## Co3Ni5Si8 (Pm), -2% axial strain in the [001] direction
DFT-PBE results
average volume per atom: 12 Å³ per atom

## Si2GeSn (P3m1)
DFT-PBE results
average volume per atom: 25 Å³ per atom

## cristobalite-like boron phosphate, -0.5% axial strain in the [110] direction
DFT-PBE results
average volume per atom: 11 Å³ per atom
observed: unstrained BPO4 (I-4): volume = 10.38 Å³/atom (diffraction)

## Cu3Au-type TiZn3
SevenNet-l3i5 (machine-learned potential) results
average volume per atom: 15 Å³ per atom
observed: volume = 15.20 Å³/atom (diffraction)

## SnGe2SiO8 (C2/m)
rigid-ion Morse (force field) results
average volume per atom: 10 Å³ per atom

## ScTlSe2 (R-3m)
DFT (r2SCAN) results
average volume per atom: 26 Å³ per atom

## K6ZnS4 (P63mc)
MACE-MPA-0 (machine-learned potential) results
average volume per atom: 30 Å³ per atom

## Sr3ZrSn2O9 (Cmmm)
rigid-ion Morse (force field) results
average volume per atom: 14 Å³ per atom

## L12-ordered AgAu3
PBE+SOC results
average volume per atom: 18 Å³ per atom

## TaSiC2 (P3m1), +2.4% biaxial strain in the (0001) plane
DFT-PBEsol results
average volume per atom: 13 Å³ per atom

## Cd3PSb (P3m1), pressure: 2 GPa
MACE-MPA-0 (machine-learned potential) results
average volume per atom: 24 Å³ per atom

## germanium (Ge)
GFN1-xTB (tight binding) results
average volume per atom: 24 Å³ per atom
observed: volume = 22.63 Å³/atom (298 K, diffraction)

## tetragonal yttrium oxychloride (P4/nmm)
DFT-PBEsol results
average volume per atom: 16 Å³ per atom
observed: volume = 16.75 Å³/atom (diffraction)

## BaSrHf2O6 (P4/mmm)
DFT (r2SCAN) results
average volume per atom: 14 Å³ per atom

## tungsten digermanide (WGe2) (P6222)
revTPSS results
average volume per atom: 15 Å³ per atom

## Ba2ZrSnO6 (Fm-3m)
SevenNet-l3i5+D3(BJ) (machine-learned potential) results
average volume per atom: 15 Å³ per atom